* NiAs-type TiSe, +2% biaxial strain in (11$\bar{2}$0), no Poisson relaxation: r2SCAN meta-GGA density of states within about 0.2 eV of the Fermi level 0.625 states/eV per atom, energy relative to the unstrained cell 12.03 meV/atom, mean in-plane stress, positive in tension 5.415 GPa
* Au$_{2}$Ta (P6$_{3}$/mmc), lattice parameters set to TaRh$_{2}$ values: HISS+SOC density of states within about 0.2 eV of the Fermi level 0.408 states/eV per atom
* Ga$_{2}$Sc$_{4}$CN (P$\bar{3}$m1): r2SCAN meta-GGA density of states within about 0.2 eV of the Fermi level 0.382 states/eV per atom
* CuAl2-type FeGe$_{2}$, external pressure of 6 GPa: LAK density of states within about 0.2 eV of the Fermi level 0.365 states/eV per atom, spin polarisation near the Fermi level -13.09 %, largest spin moment on one atom 1.995 μB; vs lab value: FeGe2 (I4/mcm) at ambient pressure: ordered moment = 1.2 μB (for Fe)
* PdV (Pmma): vdW-DF3-opt2 density of states within about 0.2 eV of the Fermi level 1.222 states/eV per atom, mean Fermi velocity 2.845 10⁵ m/s
* CrNb$_{5}$ (Cmmm): r²SCAN+rVV10 density of states within about 0.2 eV of the Fermi level 1.205 states/eV per atom
* ZnRu$_{3}$ (I4/mmm): r2SCAN meta-GGA density of states within about 0.2 eV of the Fermi level 1.034 states/eV per atom, mean Fermi velocity 4.027 10⁵ m/s, Drude plasma energy (mean over directions) 6.111 eV, Drude plasma energy (in the basal plane) 6.994 eV, resistivity times mean free path, ρλ (mean over directions) 6.375 10⁻¹⁶ Ω m², resistivity times mean free path, ρλ (in the basal plane) 4.888 10⁻¹⁶ Ω m²
* Al$_{3}$CoPt$_{2}$ (P4/mmm), +0.75% axial strain in the [110] direction: HSE06 hybrid DFT density of states within about 0.2 eV of the Fermi level 0.232 states/eV per atom, energy relative to the unstrained cell 0.389 meV/atom, uniaxial stress, positive in tension 1.597 GPa
* PtSnTiTe$_{6}$ (P3m1): DFT-LDA density of states within about 0.2 eV of the Fermi level 0.515 states/eV per atom
* Al$_{2}$Ru$_{3}$W (P4/mmm), (100) in-plane biaxial strain of +1%: HSE06 hybrid DFT density of states within about 0.2 eV of the Fermi level 0.288 states/eV per atom, mean in-plane stress, positive in tension 3.842 GPa
* Ag$_{5}$Ti (P4/mmm): r2SCAN meta-GGA (remark: doubtful: a missing or small moment may come from starting with too little spin, or none) density of states within about 0.2 eV of the Fermi level 0.673 states/eV per atom, Drude plasma energy (mean over directions) 5.321 eV, Drude plasma energy (in the basal plane) 5.666 eV, Drude plasma energy (along c) 4.553 eV, resistivity times mean free path, ρλ (mean over directions) 10.24 10⁻¹⁶ Ω m², resistivity times mean free path, ρλ (in the basal plane) 8.917 10⁻¹⁶ Ω m²
* BaPdGeSi2 (No. 107): DFT (PBEsol) density of states within about 0.2 eV of the Fermi level 0.341 states/eV per atom, shear modulus (Hill average) 48.31 GPa, Young's modulus (Hill average) 121.9 GPa, elastic constant C11 144.2 GPa, elastic constant C12 57.37 GPa, elastic constant C13 57.34 GPa
* ScTiB4 (Immm): r2SCAN meta-GGA density of states within about 0.2 eV of the Fermi level 0.216 states/eV per atom, Drude plasma energy (mean over directions) 5.062 eV, resistivity times mean free path, ρλ (mean over directions) 12.62 10⁻¹⁶ Ω m²
* PdPtSr$_{4}$ (C2/m), lattice parameters set to Ba$_{4}$PtPd values: r2SCAN meta-GGA density of states within about 0.2 eV of the Fermi level 0.428 states/eV per atom
* CoIrNb (P6$_{3}$/mmc), uniaxial ε_[11$\bar{2}$0] = +3.6%, ε$_{⊥}$ = 0: r2SCAN meta-GGA density of states within about 0.2 eV of the Fermi level 0.780 states/eV per atom, energy relative to the unstrained cell 24.81 meV/atom, uniaxial stress, positive in tension 15.24 GPa
* SnPd$_{2}$Ca (R$\bar{3}$m), +1.5% axial strain in the [1$\bar{1}$00] direction: r2SCAN meta-GGA density of states within about 0.2 eV of the Fermi level 0.474 states/eV per atom, mean Fermi velocity 7.439 10⁵ m/s, energy relative to the unstrained cell 1.615 meV/atom, uniaxial stress, positive in tension 1.583 GPa
* In$_{3}$Ir$_{2}$Zr$_{3}$ (P$\bar{6}$2m): DFT-LDA density of states within about 0.2 eV of the Fermi level 0.356 states/eV per atom
* MoTi$_{2}$HfN$_{4}$ (P3m1): HISS density of states within about 0.2 eV of the Fermi level 0.374 states/eV per atom
* Al$_{3}$Rh$_{2}$Nb (P4/mmm): DFT (PBEsol) density of states within about 0.2 eV of the Fermi level 0.389 states/eV per atom, shear modulus (Hill average) 95.56 GPa, Young's modulus (Hill average) 244.8 GPa, elastic constant C11 314.0 GPa, elastic constant C12 120.7 GPa, elastic constant C13 138.4 GPa
* AlPt$_{2}$Mg (P4/mmm), lattice parameters set to MgAu$_{2}$Al values: LAK density of states within about 0.2 eV of the Fermi level 0.440 states/eV per atom, mean Fermi velocity 7.276 10⁵ m/s
* Cu$_{2}$RhSc (I4/mmm): MS2 density of states within about 0.2 eV of the Fermi level 0.300 states/eV per atom, mean Fermi velocity 4.787 10⁵ m/s
* Ga$_{3}$ZrHf$_{2}$ (Cmmm), +2.25% biaxial strain in (001), no Poisson relaxation: r²SCAN+SOC density of states within about 0.2 eV of the Fermi level 0.636 states/eV per atom, energy relative to the unstrained cell 14.66 meV/atom, mean in-plane stress, positive in tension 5.460 GPa
* Y$_{3}$TeS$_{2}$ (P$\bar{3}$m1): DFT-LDA density of states within about 0.2 eV of the Fermi level 0.542 states/eV per atom
* BeSiB (F-43m): AM05 density of states within about 0.2 eV of the Fermi level 0.363 states/eV per atom, mean Fermi velocity 9.679 10⁵ m/s, Drude plasma energy (mean over directions) 10.11 eV, resistivity times mean free path, ρλ (mean over directions) 5.147 10⁻¹⁶ Ω m²